Ge3Si3N8 (P-6); LAK (remark: doubtful); orientationally averaged effective hole mass (harmonic average) 6.022 m_e
MgZnSe2 (P3m1), [1-100] axis strained uniaxially by +1%; PBEsol+U; static k value 9
CoCl2 (C2/m); rev-vdW-DF2 (remark: not the ground state); mean atomic volume 20 Å³ per atom [expt.: CoCl2 (R-3m): volume = 21.09 Å³/atom (diffraction)]
WIrO6 (P4/mmm), under biaxial strain of +0.5% in the (100) plane; PET-MAD-S 1.6 (machine-learned potential); ΔE vs. the undeformed cell 0.785 meV/atom; half-trace of the in-plane stress tensor (compression negative) 1.897 GPa
SiGe7 (P-43m), under biaxial strain of +1% in the (110) plane; HSE06 (remark: doubtful: the step to a band edge, which was taken from another method's bands, may not hold here); calculated smallest valence-to-conduction band gap at the same k-point 0.737 eV
simple cubic Sb; PET-OMAD-S (machine-learned potential); mean atomic volume 29 Å³ per atom [expt.: volume = 31.55 Å³/atom (diffraction)]
ThO2 (Pnma); r2SCAN; ΔE vs. fluorite phase 133.9 meV/atom
Sc2GeSiO7 (Cm); MACE-MPA-0 (machine-learned potential); Voigt–Reuss–Hill shear modulus 59.84 GPa; polycrystalline Young's modulus (Hill) 158.2 GPa; VRH Poisson's ratio 0.322; longitudinal wave velocity of the polycrystalline aggregate 7.851 km s⁻¹; polycrystalline shear wave velocity 4.022 km s⁻¹; Debye temperature from elastic wave velocities 580.3 K
InAl5N5As (P3m1); r2SCAN; mean atomic volume 13 Å³ per atom
wurtzite AlSb; GW (G0W0 from PBEsol); calculated smallest valence-to-conduction band gap at the same k-point 1.666 eV [expt.: AlSb (F-43m): smallest direct gap = 2.22 eV (300 K)]
1T-HfSe2 (P-3m1); LDA; Voigt–Reuss–Hill shear modulus 29.33 GPa; polycrystalline Young's modulus (Hill) 70.60 GPa; elastic stiffness constant C11 128.2 GPa; elastic stiffness constant C12 24.74 GPa; elastic stiffness constant C13 9.34 GPa; elastic stiffness constant C33 52.16 GPa
NbSnSSe3 (P3m1); optB88-vdW; mean atomic volume 24 Å³ per atom
FeB (Pnma); PBE; DOS within ~0.2 eV of EF 0.771 states/eV per atom; spin polarisation near the Fermi level -76.05 %; largest single-site spin moment (m_max) 1.186 μB [expt.: ordered moment = 1.1 μB (for Fe, 4 K, magnetisation)]
BeO (F-43m); PET-OMAD-S (machine-learned potential); mean atomic volume 7 Å³ per atom [expt.: BeO (P63mc): volume = 6.90 Å³/atom (diffraction)]
SrCaZrTiO6 (P-42c), uniaxial [001] strain of +2%, laterally clamped; LDA; orientationally averaged effective hole mass (harmonic average) 1.077 m_e; ΔE vs. the undeformed cell 5.699 meV/atom; uniaxial stress (+ tensile, − compressive) 7.251 GPa
TiW (Cmmm); PBE (remark: without LO-TO splitting); ω_max(Γ) 232 cm-1
Ca4GdAu2 (P-1); PBE+U; mean atomic volume 32 Å³ per atom
RbBe2BO3F2 (R32), at 5 GPa; PBEsol; mean atomic volume 11 Å³ per atom [expt.: RbBe2BO3F2 (R32) at ambient pressure: volume = 12.53 Å³/atom (293 K, diffraction)]
NbNO (I41md), uniaxial [110] strain of +2%, laterally clamped; r2SCAN; calculated band gap 1.4 eV [expt.: NbNO (P21/c): band gap = 2.1 eV (film)]
Ge5C3 (Cm), under biaxial strain of +1.5% in the (001) plane; PBEsol; cell parameter a 11.08 Å; b-axis length 3.414 Å; unit cell dimension c 6.253 Å; mass density 5.655 g cm⁻³; mean nearest-neighbor separation 1.914 Å; shortest center-to-vertex distance in the Ge coordination polyhedron 1.983 Å
W3NbS8 (P-6m2); PBE+D3(BJ); mean atomic volume 18 Å³ per atom
SnGe3 (P-6m2); PBEsol; lowest q = 0 optical phonon frequency ν_opt (minus sign if imaginary) 34.88 cm-1
MoSeTe (P-6m2), under biaxial strain of -1% in the (0001) plane; PBE+D3(BJ) (remark: doubtful); static k value 18
hcp Ag (P63/mmc), (0001) in-plane biaxial strain of -3.6%, no out-of-plane cell relaxation; PBE+D3(BJ) (remark: doubtful); ΔE vs. the undeformed cell 41.36 meV/atom